First-principles data

DFT (PBE) gives TiVC2 (R-3m) (-3% biaxial strain in the (11-20) plane) a lattice parameter a of 2.942 Å, a c-axis length of 14.28 Å, a density of 5.588 g/cm³, an average nearest-neighbor distance of 2.044 Å, a smallest first-neighbour distance of carbon of 2.030 Å and a d_max from C to its first coordination shell of 2.131 Å.
PBE+D3(BJ) predicts that monoclinic AlCl3 (aluminum chloride) (C2/m, No. 12) (+0.75% equibiaxial strain in (001)) has a lattice parameter a of 5.988 Å, a b of 10.37 Å, a c-axis length of 6.184 Å, a density of 2.431 g/cm³, an average nearest-neighbor distance of 2.337 Å and a smallest first-neighbour distance of chlorine of 2.337 Å. In the lab, AlCl3 (C2/m) shows a = 5.914, b = 10.234, c = 6.148 Å (diffraction structure refinement, on the paper's own axes). In the lab, unstrained AlCl3 (C2/m) shows a density of 2.44 g/cm³ (given as relative density).
DFT (PBEsol) gives monoclinic InGaO3 (indium gallium oxide) (Cm, No. 8) (uniaxial [001] strain of -0.8%) a lattice parameter a of 12.28 Å, a b of 3.180 Å, a c-axis length of 6.372 Å, a density of 6.458 g/cm³, an average nearest-neighbor distance of 1.952 Å and a smallest first-neighbour distance of oxygen of 1.875 Å.
DFT (PBEsol) gives trigonal Hf4ZrTa5Si6 (hafnium zirconium tantalum silicide) (P3, No. 143) (+3.6% equibiaxial strain in (0001)) a lattice parameter a of 7.951 Å, a c-axis length of 5.245 Å, a density of 10.86 g/cm³, an average nearest-neighbor distance of 2.696 Å, a smallest first-neighbour distance of tantalum of 2.616 Å and a d_max from Ta to its first coordination shell of 2.869 Å.
DFT (PBE) gives monoclinic ordered Mg0.5Zn0.5O (Cm, No. 8) a lattice parameter a of 11.87 Å, a b of 3.303 Å, a c-axis length of 5.677 Å, a density of 4.117 g/cm³, an average nearest-neighbor distance of 1.989 Å and a ∠(a, c) of the conventional cell of 118.1 deg.
DFT (PBEsol) gives Mn5O8 (C2/m) (-3.6% uniaxial strain along [010]) (remark: doubtful: this method may have relaxed the cell to another structure than the given one) a lattice parameter a of 9.714 Å, a b of 5.455 Å, a c-axis length of 4.901 Å, a density of 5.229 g/cm³, an average nearest-neighbor distance of 1.880 Å and a smallest first-neighbour distance of oxygen of 1.843 Å. When Mn5O8 (C2/m) is measured, a = 10.325 Å (9 K, neutron powder diffraction, on the paper's own axes). When unstrained Mn5O8 (monoclinic, C2/m) is measured, the density is 4.85 g/cm³ (293 K).
DFT (PBEsol) predicts that orthorhombic ordered Al0.5Ga0.5P0.25Sb0.75 (Amm2, No. 38) (external pressure of 1 GPa) has a lattice parameter a of 4.199 Å, a b of 8.402 Å, a c-axis length of 11.87 Å, a density of 4.677 g/cm³, an average nearest-neighbor distance of 2.509 Å and a smallest first-neighbour distance of phosphorus of 2.415 Å.
PBE+U predicts that triclinic FeZn4O5 (iron zinc oxide) (P1, No. 1) has a lattice parameter a of 3.302 Å, a b of 3.302 Å and a c-axis length of 26.62 Å.
DFT (PBEsol) gives trigonal ordered CrW0.5Mo0.5N2 (P3m1, No. 156) (-3.6% equibiaxial strain in (0001)) (remark: doubtful) a lattice parameter a of 2.673 Å, a c-axis length of 21.98 Å, a density of 10.74 g/cm³, an average nearest-neighbor distance of 2.039 Å, a smallest first-neighbour distance of molybdenum of 2.136 Å and a d_max from Mo to its first coordination shell of 2.186 Å.
DFT (PBEsol) predicts that orthorhombic ordered Ge0.5Si0.5O2 (C2221, No. 20) (+1% equibiaxial strain in (001)) has a lattice parameter a of 7.131 Å, a b of 7.139 Å, a c-axis length of 6.990 Å, a density of 3.074 g/cm³, an average nearest-neighbor distance of 1.649 Å and a smallest first-neighbour distance of germanium of 1.743 Å.
rev-vdW-DF2 predicts that trigonal ordered VW0.5Mo0.5Te4 (P3m1, No. 156) (-0.5% equibiaxial strain in (0001)) has a lattice parameter a of 3.541 Å, a c-axis length of 27.71 Å, a density of 7.739 g/cm³, an average nearest-neighbor distance of 2.714 Å, a smallest first-neighbour distance of tungsten of 2.737 Å and a d_max from W to its first coordination shell of 2.738 Å.
DFT (PBEsol) predicts that tetragonal AlAsO4 (I-4, No. 82) (uniaxial [001] strain of -2%) has a lattice parameter a of 5.161 Å, a c-axis length of 7.413 Å, a density of 2.791 g/cm³, an average nearest-neighbor distance of 1.706 Å, a smallest first-neighbour distance of arsenic of 1.696 Å and a d_max from As to its first coordination shell of 1.696 Å. Measurements on unstrained AlAsO4 (P3121) find a density of 3.25 g/cm³.